Crystal & Space group & System & Method & Remark & Result & measured \\
\hline
ordered Si0.5Ge1.5COS & P1 & - & DFT (PBE) & - & volume 17.7 Å^3/atom & - \\
Al4SiO8 & C2/m & (001) surface, 22.1 Å film & RPBE & doubtful: it includes the strain energy of another functional's geometry & surface energy γ 1.72 J/m^2 & - \\
inverse Heusler Mn2RuSi & - & (110) surface, 4.1 Å film & DFT-LDA & - & work function φ 4.35 eV & - \\
NiAs-type VP & P63/mmc & (10-10) surface, 10.7 Å film & DFT-LDA & - & work function φ 4.99 eV & - \\
rock-salt AlAs & Fm-3m & - & r2SCAN meta-GGA & - & cell parameter a 5.258 Å & - \\
Co1 Fe1 Ti2 & Fm-3m & - & PET-OMat-S (machine-learned potential) & - & compression modulus 164 GPa & - \\
Co1 Cu3 & R-3m & - & MEAM (force field) & without LO-TO splitting & top zone-centre optical mode 232 cm-1 & - \\
VMoN2 & P-3m1 & (10-10) surface, 7.2 Å film & DFT-LDA & - & work function φ 4.65 eV & - \\
C1 Ge3 Si3 Sn1 & Pmm2 & Bi-on-Sn substitution, 1 in 4 & DFT (PBEsol) & - & electronic density of states near the Fermi level (within about 0.4 eV) 0.228 states/eV per atom & - \\
Ir1 Pt1 & Pmmn & (010) surface, 7.7 Å film & DFT (PBE) & - & work function φ 5.55 eV & - \\
Ga1 In1 O3 & R32 & neutral In-on-Ga antisite, 40-atom cell & DFT (PBE) & - & mean radial shift ⟨Δr⟩ of the defect's first neighbours (negative if inward) 0.111 Å; maximum change in position of a host atom 0.152 Å & - \\
L11 NiCu & - & (11-20) surface, 6.2 Å film & DFT-LDA & - & work function φ 4.84 eV & - \\
Ca1 O3 Ru1 & Pnma & - & r2SCAN meta-GGA & - & volume 11.3 Å^3/atom & volume = 11.29 Å³/atom (diffraction) \\
Ag1 Au2 Pd1 & P2/m & - & DFT (PBEsol) & - & electronic density of states near the Fermi level (within about 0.4 eV) 0.342 states/eV per atom; isotropic shear modulus μ (Hill approximation) 38.26 GPa; E_Hill 106.7 GPa & - \\
rock-salt ZrN & Fm-3m & (001) surface, 13.7 Å film & rVV10 & doubtful: it includes the strain energy of another functional's geometry & surface energy γ 1.61 J/m^2 & - \\
Ge3Si3N8 & Pm & neutral Si vacancy (site 2 of 3), 28-atom cell & PBEsol+D3(BJ) & - & M_tot per cell 3.969 Bohr magnetons; max. atomic spin moment m_s 0.356 Bohr magnetons & - \\
Bi1 Sb1 Te3 & P2/m & - & PET-MAD-S 1.6+D3(BJ) (machine-learned potential) & - & volume 34.0 Å^3/atom & - \\
ordered ZnS0.5Se0.25Te0.25 & Cm & (010) surface, 6.1 Å film & HSE06@PBE & - & E_vac − E_VBM 6.36 eV & - \\
Al3 Ga1 N6 Sc1 Y1 & C2 & - & PET-MAD-S 1.6 (machine-learned potential) & - & volume 10.0 Å^3/atom & - \\
ordered Hf0.5Zr0.5O2 & Pmmn & - & HSE03 & - & computed minimum vertical band gap 5.580 eV & - \\
ordered Al0.5Ga0.5F3 & R-3 & neutral F interstitial, 32-atom cell & DFT (PBE) & - & max. atomic spin moment m_s 0.676 Bohr magnetons & - \\
chalcopyrite ZnSnAs2 & I-42d & (110) surface, 10.3 Å film & WC & - & E_vac − E_VBM 4.87 eV & - \\
ordered In0.2Ga0.8P0.6As0.4 & Cm & - & PET-OMAD-S (machine-learned potential) & - & isotropic shear modulus μ (Hill approximation) 37.14 GPa; E_Hill 94.57 GPa; Poisson's ratio from the Hill-averaged bulk and shear moduli 0.273; empirically estimated Vickers hardness 5.608 GPa; polycrystalline longitudinal sound velocity 4.985 km s⁻¹; transverse sound velocity v_t of the polycrystalline aggregate 2.785 km s⁻¹ & - \\
I1 Na1 & Fm-3m & (110) surface, 6.8 Å film & vdW-DF-cx & - & surface energy γ 0.32 J/m^2 & - \\
ordered CsSnCl1.5Br1.5 & Amm2 & - & SCAN & - & directional harmonic mean hole mass ⟨1/m_h*⟩⁻¹ 0.177 m0 & - \\
As1 Ga1 In2 Sb2 & Imm2 & (100) surface, 8.9 Å film & r2SCAN meta-GGA & - & computed minimum vertical band gap 1.025 eV & - \\
HgAlInSe4 & C2 & - & HSE06@PBE & - & computed E_gap 1.76 eV & - \\
Mg1 P2 Si1 & Pna21 & - & DFT (PBEsol) & - & computed minimum vertical band gap 1.852 eV & Mg1 P2 Si1 (chalcopyrite, I-42d): band gap = 2.03 eV \\
gray antimony (Sb) & - & (11-20) surface, 13.1 Å film & DFT-LDA & - & work function φ 4.60 eV & Sb (R-3m): work function = 4.7 eV \\
Ir1 O4 Ti1 & Cmmm & - & SCAN & - & electronic density of states near the Fermi level (within about 0.4 eV) 0.343 states/eV per atom & - \\
Hf2ZrCN2 & I4/mmm & - & PBE+rVV10L & doubtful: it includes the strain energy of another functional's geometry & E_f -1.61 eV atom⁻¹ & - \\
O4 Sn1 Ti1 & Cmmm & (010) surface, 10.1 Å film & MACE-MPA-0+D3(BJ) (machine-learned potential) & - & surface energy γ 1.20 J/m^2 & - \\